Calculated properties

Crystal; Symmetry; Case; Theory; Remark; Result; lab value
NiCuAl2; P4/mmm; (110) facet, t_film = 8.3 Å; DFT (LDA); -; DOS within ~0.2 eV of E_F 0.371 states/eV per atom; -
CoPtSi2; Pmn21; (100) facet, t_film = 10.3 Å; DFT-PBEsol; -; work function φ 4.82 eV; -
ordered W0.5Mo0.5Se1.5Te0.5; Pmn21; -; PET-OMAD-S+D3(BJ) (machine-learned potential); -; min. optical phonon freq. at Γ (imag. as negative) 30.80 cm⁻¹; -
CuAl3; C2/m; (010) facet, t_film = 4.2 Å; DFT-PBEsol; doubtful; DOS within ~0.2 eV of E_F 0.459 states/eV per atom; -
sphalerite ZnTe; -; (110) facet, t_film = 10.9 Å; PBE+D3(BJ); -; calculated energy band gap 1.71 eV; bulk ZnTe (F-43m): band gap = 2.3 eV (300 K)
HfSnS2Se2; P3m1; substitutional I impurity at the S site (next to 3 Hf), 1-in-8 replacement; PET-OMAD-S+D3(BJ) (machine-learned potential); -; substitution energy E_sub 0.53 eV; -
ordered LuAl0.75Ga0.25O3; R3; -; PBE+D3(BJ); -; average electron effective mass 0.41 m_0; -
full-Heusler TiCo2Sn; -; (110) facet, t_film = 4.3 Å; DFT-PBE; -; "DOS within ~0.2 eV of E_F 0.970 states/eV per atom; spin polarization near E_F 2.12 %; maximum local spin moment 0.099 Bohr magnetons"; -
Ti3Cu2Al; Pmmn; (010) facet, t_film = 16.7 Å; DFT-r2SCAN; -; work function φ 3.67 eV; -
CaCd3; Pm-3m; (111) facet, t_film = 13.2 Å; revPBE; -; surface energy σ 0.50 J m⁻²; -
CuCrS2; R3m; (11-20) facet, t_film = 6.9 Å; HSEsol; -; calculated energy band gap 0.75 eV; CuCrS2 (R3m): band gap = 0.83 eV (nanostructure, UV-vis-NIR absorption)
AgCuSn; I4/mmm; (100) facet, t_film = 6.2 Å; DFT-r2SCAN; doubtful: the cells may differ in a second way, such as a distortion that only some of them made, so their differences needn't come from the stated change; work function φ 4.37 eV; -
alpha-cristobalite SiO2; P41212; (001) surface, 5.3 Å film; HSE06@PBE; -; calculated energy band gap 5.24 eV; bulk SiO2 (amorphous, fused silica): band gap = 9.0 eV (298 K)
GeBiSbSe4; R3m; -; rev-vdW-DF2; -; mean atomic volume 26.6 Å³/atom; -
ordered Cd0.5Zn0.5O; Cmmm; -; MACE-MPA-0 (machine-learned potential); -; mean atomic volume 15.3 Å³/atom; -
ordered NbWS3.5Se0.5; Pm; neutral vacancy on the S sublattice (site 7 of 7), 24-atom simulation cell, with respect to the elemental phases; PBE+D3(BJ); -; formation enthalpy 3.51 eV; -
CuInSTe; R3m; Pt substituting for Cu, 1 in 7; DFT-r2SCAN; -; substitution energy E_sub 0.64 eV; -
ordered Ta0.5Nb0.5N; Imm2; (100) facet, t_film = 4.4 Å; DFT-PBEsol; -; "avg. NN distance r_NN 2.091 Å; slab thickness between the outermost nuclei 2.804 Å; separation of the closest pair of atoms 2.031 Å"; -
ordered Hf0.25Zr0.25Ti0.5GeSi; C2; -; revPBE; -; DOS within ~0.4 eV of E_F 0.341 states/eV per atom; -
CaCl2; -; (111)-oriented film, film thickness ~8 Å; DFT-PBEsol; -; calculated direct gap E_g,dir 5.244 eV; -
antiferrodistortive SrTiO3; -; -; PET-MAD-S 1.6 (machine-learned potential); -; mean atomic volume 11.9 Å³/atom; volume = 11.84 Å³/atom (diffraction)
TiIrO4; -; (100) film, about 10 Å thick ({110} on the underlying tetragonal axes), with Se for the outermost O; DFT-r2SCAN; -; DOS within ~0.2 eV of E_F 0.526 states/eV per atom; -
Al2CS; R3m; (11-20) facet, t_film = 5.1 Å; DFT-PBEsol; -; electron affinity (EA) 4.44 eV; -
Ga3NAs2; P3m1; (11-20) surface, 5.6 Å film; DFT-PBEsol; -; ionization potential 5.08 eV; -
GaAlN2; P3m1; (11-20) surface, 7.9 Å film; PBE+D4; -; ionization potential 5.69 eV; -
IrPtO4; P-3m1; neutral vacancy on the O sublattice (next to 3 Pt), supercell of 24 atoms; PBE+D3(BJ); -; DOS within ~0.4 eV of E_F 0.423 states/eV per atom; -
GeSb2Te4; R3m; isolated sheet, 1 monolayer; rev-vdW-DF2; doubtful; ionization potential 4.76 eV; -
ordered In0.75Ga0.25N; Cm; (010) facet, t_film = 8.6 Å; DFT-PBEsol; -; electron affinity (EA) 4.90 eV; -
ordered Cd0.5Zn0.5S0.5Se0.5; R3m; (11-20) facet, t_film = 8.1 Å; PBE+D3(BJ); -; electron affinity (EA) 4.12 eV; -
ordered Ga0.6Al0.4P0.8As0.2; Cm; neutral Ga antisite on the P site (site 3 of 4), supercell of 30 atoms; DFT-PBE; doubtful: the moment doesn't fit the electron count, so bands are partly filled on this k-mesh; "net spin magnetisation per cell 0.792 Bohr magnetons; maximum local spin moment 0.102 Bohr magnetons"; -
FeTeS; Pmn21; -; DFT-PBEsol; -; energy relative to the composition-weighted average of FeTe2 and FeS2 in their Pnnm forms 88.70 meV/atom; -
ordered AlP0.5As0.5; R3m; -; HSE06@PBE; -; calculated direct gap E_g,dir 3.007 eV; -